{"formula": "beta-Si3N4", "case": "relaxed from P63", "xc": "PBE", "ΔE relative to P63/m [meV per atom]": 0.00}
{"formula": "PbAl2BaO6", "sg": "P4/mmm, tetragonal", "case": "at 1.5 GPa", "xc": "PET-OMat-S (machine-learned potential)", "volume per atom [Å^3/atom]": 11.6}
{"formula": "L12 PdAu3", "sg": "Pm-3m", "xc": "EAM (force field)", "volume per atom [Å^3/atom]": 16.4}
{"formula": "Re2AuLiO8", "sg": "I-4, tetragonal", "xc": "PBEsol", "lattice parameter along the a axis [Å]": 5.384, "unit-cell parameter c [Å]": 10.84, "density [g/cm^3]": 7.442, "mean nearest-neighbor separation [Å]": 1.847}
{"formula": "NbSe2", "sg": "R-3m", "xc": "r²SCAN+rVV10", "frequency of the lowest Γ-point optical mode (negative values denote imaginary frequencies) [cm^-1]": 150.1}
{"formula": "Mo4W", "sg": "I4/m, tetragonal", "case": "(100) in-plane biaxial strain of +1.5%", "xc": "EAM (force field)", "E_strained − E_unstrained [meV per atom]": 10.54, "mean in-plane stress σ_∥ (positive = tensile) [GPa]": 6.987}
{"formula": "Fe4STe3", "sg": "Pmm2", "case": "+1% biaxial strain in the (100) plane", "xc": "PBEsol", "remark": "doubtful", "lattice parameter along the a axis [Å]": 3.568, "b lattice parameter [Å]": 7.302, "unit-cell parameter c [Å]": 6.263, "density [g/cm^3]": 6.494, "mean nearest-neighbor separation [Å]": 2.349, "minimum first-shell coordination distance d_min of Te [Å]": 2.484}
{"formula": "ScNaRbCsF6", "sg": "P42/mmc, tetragonal", "xc": "PET-MAD-S 1.6 (machine-learned potential)", "G_VRH [GPa]": 23.32, "isotropic Young's modulus in the Voigt–Reuss–Hill (VRH) scheme [GPa]": 59.05, "highest Γ-point phonon frequency of the simulation cell [cm^-1]": 498.1, "energy relative to the ordered F-43m structure [meV per atom]": -1.829, "VRH Poisson's ratio": 0.266, "speed of sound (longitudinal, polycrystalline) [km s⁻¹]": 4.249}
{"formula": "Nb2PbO6", "sg": "R3, rhombohedral", "experiment": "Nb2PbO6 (R3m): volume = 13.62 Å³/atom (diffraction)", "xc": "PET-OMAD-S (machine-learned potential)", "volume per atom [Å^3/atom]": 13.6}
{"formula": "Fe", "sg": "I4/mmm, tetragonal", "case": "uniaxial strain ∥ [100]: +0.8%", "experiment": "unstrained Fe (α, bcc, Im-3m): density = 7.87 g/cm³ (298 K)", "xc": "PBE", "unit-cell parameter c [Å]": 3.668, "density [g/cm^3]": 8.580, "mean nearest-neighbor separation [Å]": 2.418, "minimum first-shell coordination distance d_min of Fe [Å]": 2.418, "first-shell Fe bond distance (max.) [Å]": 2.512, "average transverse strain [%]": -0.129}
{"formula": "GeHfCSn", "sg": "R3m, rhombohedral", "case": "at 1 GPa", "xc": "PBE", "electronic density of states near the Fermi level (within about 0.2 eV) [states/eV per atom]": 0.387, "average v_F [10⁵ m/s]": 7.325}
{"formula": "GaAlBN3", "sg": "P3m1", "xc": "LAK", "hole effective mass (harmonic mean over directions) [mₑ]": 0.596}
{"formula": "BaPbCrNbO6", "sg": "F-43m", "xc": "PBE+U", "magnetization M [Bohr magnetons per atom]": 0.30}
{"formula": "Sn5Ge2Si3", "sg": "R3m, rhombohedral", "case": "uniaxial strain ∥ [0001]: -1.5%", "xc": "PET-MAD-S 1.6 (machine-learned potential)", "volume per atom [Å^3/atom]": 27.8}
{"formula": "In2CS", "sg": "P3m1, trigonal", "case": "(0001) in-plane biaxial strain of -1%", "xc": "PBE+D3(BJ)", "volume per atom [Å^3/atom]": 20.8}
{"formula": "Re2GaCsO6", "sg": "P4/mmm, tetragonal", "case": "(001) in-plane biaxial strain of -3%", "xc": "PBEsol", "volume per atom [Å^3/atom]": 12.7}
{"formula": "MoCrN2", "sg": "P63/mmc, hexagonal", "case": "(0001) in-plane biaxial strain of +3.6%", "xc": "PBEsol", "lattice parameter along the a axis [Å]": 2.838, "unit-cell parameter c [Å]": 10.66, "density [g/cm^3]": 7.862, "mean nearest-neighbor separation [Å]": 2.083, "minimum first-shell coordination distance d_min of N [Å]": 2.052, "first-shell N bond distance (max.) [Å]": 2.174}
{"formula": "CdLi3Na3Br8", "sg": "C2/m, monoclinic", "case": "(100) in-plane biaxial strain of +1.5%", "xc": "PBEsol", "volume per atom [Å^3/atom]": 25.1}
{"formula": "GaCuO2", "sg": "P4mm, tetragonal", "experiment": "GaCuO2 (R-3m): volume = 11.32 Å³/atom (diffraction)", "xc": "LDA", "volume per atom [Å^3/atom]": 10.9}
{"formula": "SnGeSiS6", "sg": "Cc, monoclinic", "case": "(001)-plane biaxial strain: -3%, cell clamped out of plane", "xc": "r²SCAN", "average electron effective mass [mₑ]": 0.58}
{"formula": "GaIn2ScN4", "sg": "Cmmm, orthorhombic", "case": "uniaxial strain ∥ [001]: +0.75%", "xc": "LDA", "computed energy band gap [eV]": 0.43}
{"formula": "Hf2ScAlO7", "sg": "C2, monoclinic", "xc": "MACE-MPA-0+D3(BJ) (machine-learned potential)", "remark": "without LO-TO splitting", "ω_max(Γ) [cm^-1]": 802}
{"formula": "TiNbGe2Si2", "sg": "C2", "case": "-1% uniaxial strain along [100]", "xc": "PET-MAD-S 1.6 (machine-learned potential)", "E_strained − E_unstrained [meV per atom]": 1.183, "uniaxial stress σ (positive in tension) [GPa]": -2.550}
{"formula": "VTiGe2", "sg": "Pmmm, orthorhombic", "xc": "PET-OMat-S (machine-learned potential)", "volume per atom [Å^3/atom]": 15.4}